Calculated properties

Within r²SCAN, Cs2HgSn3Se8 (P212121) is found to have a unit cell dimension a of 8.057 angstrom, a unit-cell parameter b of 13.086 angstrom and a c-axis lattice parameter of 18.770 angstrom. As measured, it has a = 7.92, b = 12.666, c = 18.538 Å (293 K, diffraction, on the paper's own axes).
V4KO10 (Cmcm, no. 63) was studied in optB88-vdW, where its unit cell dimension a equals 3.667 angstrom, its unit-cell parameter b equals 11.504 angstrom and its c-axis lattice parameter equals 18.918 angstrom. In the lab, it shows a = 3.678, b = 11.612, c = 18.633 Å (diffraction, on the paper's own axes).
lanthanum hafnium oxide pyrochlore was studied in r2SCAN+D4, where its unit cell dimension a equals 10.753 angstrom. In the lab, it shows a = 10.77 Å (pyrochlore).
Within LDA, K2Mn(SO4)2·2H2O (P-1, no. 2) is found to have a unit cell dimension a of 6.337 angstrom, a unit-cell parameter b of 7.129 angstrom, a c-axis lattice parameter of 10.510 angstrom, an α of 72.38 deg, a β of 74.46 deg and a unit cell angle ∠(a, b) of 69.75 deg.
Within r²SCAN, Tl2O (thallous oxide) (R-3m, no. 166) is found to have a unit cell dimension a of 3.542 angstrom and a c-axis lattice parameter of 39.429 angstrom. As measured, it has a = 3.516, c = 37.84 Å (diffraction).
L12 trinickel silicide was studied in r2SCAN+D3, where its unit cell dimension a equals 3.447 angstrom. In the lab, it shows a = 3.507 Å (Cu3Au type).
Within rev-vdW-DF2, CsOH (cesium hydroxide) (Cmc21, no. 36) is found to have a unit cell dimension a of 4.334 angstrom, a unit-cell parameter b of 11.361 angstrom and a c-axis lattice parameter of 4.441 angstrom.
fluorite-type lanthanum dihydride was studied in B3LYP, where its unit cell dimension a equals 5.714 angstrom. Measurements on it find a = 5.663 Å.
Within rVV10, cubic thallic oxide is found to have a unit cell dimension a of 10.811 angstrom. In the lab, Tl2O3 (Ia-3) shows a = 10.57 Å (D5_3 (bixbyite type)).
Within SCAN, In2Zn2S5 (R3m, no. 160) is found to have a unit cell dimension a of 3.871 angstrom and a c-axis lattice parameter of 45.683 angstrom. As measured, In2Zn2S5 (R3m) has a = 3.85, c = 46.27 Å (IIIa, 300 K).
Within HSEsol, KNb3O8 (potassium triniobate) (Cmcm, no. 63) is found to have a unit cell dimension a of 3.769 angstrom, a unit-cell parameter b of 21.208 angstrom and a c-axis lattice parameter of 8.868 angstrom. In the lab, KNb3O8 (Cmcm) shows a = 3.799, b = 21.16, c = 8.903 Å (diffraction, on the paper's own axes).
Within rVV10, cerussite (lead carbonate) is found to have a unit cell dimension a of 6.143 angstrom, a unit-cell parameter b of 5.235 angstrom and a c-axis lattice parameter of 8.586 angstrom. Experimentally, it has a = 5.19 Å (oP20, on the paper's own axes).